Computed values

Calculations on HfCs₂Br₅I in I4mm (-1% biaxial strain in the (110) plane) with HSE06 yield a cell length a of 7.984 Å, a c-axis length of 11.18 Å, a ρ of 4.527 g/cc, a mean nearest-neighbour distance of 2.931 Å, a shortest Cs nearest-neighbour distance of 3.956 Å and a longest Cs–neighbour distance in the first coordination sphere of 4.004 Å.

Calculations on RhHfP in Pnma with r2SCAN yield a cell length a of 6.451 Å, a b-axis lattice constant of 3.768 Å, a c-axis length of 7.377 Å, a ρ of 11.57 g/cc, a mean nearest-neighbour distance of 2.502 Å and a shortest Rh nearest-neighbour distance of 2.419 Å.

In experiments on BiFeO3 (R3c), the density is 8.4 g/cm³. Calculations on BiFeO3 in P4mm with r2SCAN+rVV10 yield a cell length a of 3.713 Å, a c-axis length of 4.694 Å, a ρ of 8.026 g/cc, a mean nearest-neighbour distance of 1.984 Å, a shortest Fe nearest-neighbour distance of 1.834 Å and a longest Fe–neighbour distance in the first coordination sphere of 1.971 Å.

Calculations on FeRbCs₂F₆ in I4/m (spins alternating (110) planes) with PBEsol yield a cell length a of 6.499 Å, a c-axis length of 9.153 Å, a ρ of 4.477 g/cc and a mean nearest-neighbour distance of 2.247 Å.

Calculations on NiFe₃ in P6₃/mmc (at 8 GPa) with PBEsol yield a cell length a of 4.835 Å, a c-axis length of 3.882 Å, a ρ of 9.559 g/cc, a mean nearest-neighbour distance of 2.386 Å and an average Fe-site bond length (12 nearest neighbors) of 2.403 Å.

With PBEsol, we obtain for PtPdFe₂Te₈ in C2/m (-1% biaxial strain in the (001) plane) a cell length a of 10.49 Å, a b-axis lattice constant of 7.652 Å, a c-axis length of 8.539 Å, a ρ of 8.650 g/cc, a longest Te–neighbour distance in the first coordination sphere of 2.738 Å and a strain component in the direction normal to (001) of 0.857 %.

Experiment gives C18H8N4O2 (C2/m) a = 10.591, b = 16.035, c = 3.802 Å (296 K, X-ray diffraction, on the paper's own axes). With HSE06+D3, we obtain for C₁₈H₈N₄O₂ in C2/m (at 2 GPa) a cell length a of 10.12 Å, a b-axis lattice constant of 15.71 Å, a c-axis length of 3.617 Å, a ρ of 1.809 g/cc, a mean nearest-neighbour distance of 1.198 Å and a shortest O nearest-neighbour distance of 1.227 Å.

As measured, unstrained SeO2 (selenolite, P42/mbc) has a density of 4.16 g/cm³ (calculated from X-ray cell). With HSE06+D3, we obtain for selenium dioxide (SeO₂) in Pmc2₁ (-1% biaxial strain in the (010) plane) a cell length a of 5.020 Å, a b-axis lattice constant of 4.529 Å, a ρ of 4.197 g/cc, a mean nearest-neighbour distance of 1.675 Å, a shortest O nearest-neighbour distance of 1.618 Å and a longest O–neighbour distance in the first coordination sphere of 1.788 Å.

Calculations on Ir₄Fe in C2/m (-1% biaxial strain in the (001) plane) with PBEsol yield a cell length a of 8.356 Å, a b-axis lattice constant of 3.751 Å, a c-axis length of 5.945 Å, a ρ of 20.54 g/cc, a mean nearest-neighbour distance of 2.633 Å and a shortest Fe nearest-neighbour distance of 2.635 Å.

Calculations on AuSbSe in C2/m with r2SCAN yield a cell length a of 11.79 Å, a b-axis lattice constant of 4.018 Å, a c-axis length of 6.764 Å, a ρ of 8.498 g/cc, a mean nearest-neighbour distance of 2.614 Å and a β (conventional cell) of 104.1 deg.

Measurements on SnSe (Pnma) find a = 11.5, b = 4.1, c = 4.4 Å (orthorhombic, Pnma setting, powder X-ray diffraction, on the paper's own axes) and a density of 6.18 g/cm³ (orthorhombic). Calculations on alpha-tin selenide with rev-vdW-DF2 yield a cell length a of 11.72 Å, a b-axis lattice constant of 4.209 Å, a c-axis length of 4.439 Å, a ρ of 5.999 g/cc, a mean nearest-neighbour distance of 2.777 Å and a shortest interatomic distance involving Sn of 2.777 Å.

With r2SCAN, we obtain for CaBaPH in P6₃mc a cell length a of 4.789 Å, a ρ of 3.235 g/cc and a mean nearest-neighbour distance of 2.560 Å.